DFT results

- monoclinic Th4Ni3Rh (space group P2_1/m): DFT (r2SCAN) atomic volume 22 Å3/atom
- tetragonal HoInH (space group P4/mmm): DFT (r2SCAN) crystal density 8.79 g cm⁻³, DOS(EF) 0.35 per eV per atom
- monoclinic RaMnO2 (space group P2_1/c): r²SCAN+U crystal density 7.33 g cm⁻³
- KCoO2 (space group Pna21): r²SCAN+U crystal density 3.54 g cm⁻³; vs observed: KCoO2 (tetragonal, P4/nmm): density = 3.65 g/cm³ (powder, directly measured, not X-ray density)
- Sc3Hf3NiGa2 (space group P-62m): DFT-PBE crystal density 8.03 g cm⁻³, cohesive energy per atom 5.01 eV atom⁻¹, DOS(EF) 1.32 per eV per atom
- tetragonal AgAuF4 (space group I4/mcm): the Bethe-Salpeter equation (on r²SCAN's bands) lowest singlet exciton binding energy from the Bethe–Salpeter equation 2.114 eV, energy separation from S1 to the first bright excitonic state 1156 meV, total oscillator strength per unit volume of the lowest-energy bright exciton 0.16 per nm³, oscillator strength f of the lowest-energy bright exciton, maximized over light polarization 0.2 per nm³, exciton singlet–triplet splitting 453.1 meV
- tetragonal ZrTiBi (space group I4/mmm): DFT (r2SCAN) crystal density 8.85 g cm⁻³, cohesive energy per atom 4.58 eV atom⁻¹, DOS(EF) 0.63 per eV per atom
- Co3CrI8 (space group Cc): r²SCAN+U+rVV10 atomic volume 32 Å3/atom
- Hg2CdO2 (space group C2/m): r²SCAN+rVV10 atomic volume 16 Å3/atom
- orthorhombic RuVO5 (space group Cmc2_1): r²SCAN+U heat of formation -1.7 eV atom⁻¹
- CaB2 (space group P6/mmm): DFT (r2SCAN) crystal density 2.80 g cm⁻³, E_compound − E_competing phases 181 meV atom⁻¹, cohesive energy per atom 5.03 eV atom⁻¹, DOS(EF) 0.29 per eV per atom
- Tl3NiCl5 (space group Cmcm): r²SCAN+U atomic volume 27 Å3/atom
- orthorhombic CaY2S4 (space group Pnma): r²SCANh atomic volume 24 Å3/atom
- orthorhombic HgO2 (space group Pbca): r²SCAN+rVV10 net spin moment 0.0 μB per atom
- SrHgO2 (space group R-3m): HSEsol atomic volume 20 Å3/atom; vs observed: SrHgO2 (P3221): volume = 20.14 Å³/atom (diffraction)
- cubic ZrRh2Zn (space group Fm-3m): DFT (r2SCAN) heat of formation -0.8 eV atom⁻¹
- CsLaHf2S6 (space group C2/m): DFT (r2SCAN) crystal density 4.09 g cm⁻³, E_compound − E_competing phases 12 meV atom⁻¹
- rhombohedral RbPbY4Te4 (space group R-3m): DFT (r2SCAN) compression modulus 43 GPa
- BaMnRhP2 (space group P4/nmm): DFT (r2SCAN) crystal density 5.77 g cm⁻³, E_compound − E_competing phases 9 meV atom⁻¹, cohesive energy per atom 4.56 eV atom⁻¹, DOS(EF) 0.59 per eV per atom
- delafossite CuTaN2 (space group R-3m): DFT-PBE net spin moment 0.0 μB per atom
- orthorhombic MnB2O4 (space group Ama2): r²SCAN+U largest site-resolved magnetic moment 4.27 Bohr magnetons, μ0M 0.00 T, energy of the lowest non-ferromagnetic order relative to the ferromagnetic state -7 meV per magnetic atom
- tetragonal ReClF3 (space group P4/nmm): r²SCAN+rVV10 heat of formation -1.8 eV atom⁻¹
- triclinic K2Si4S9 (space group P1): DFT (r2SCAN) atomic volume 24 Å3/atom
- orthorhombic Tl2HgBr4 (space group Pbam): DFT-PBEsol net spin moment 0.0 μB per atom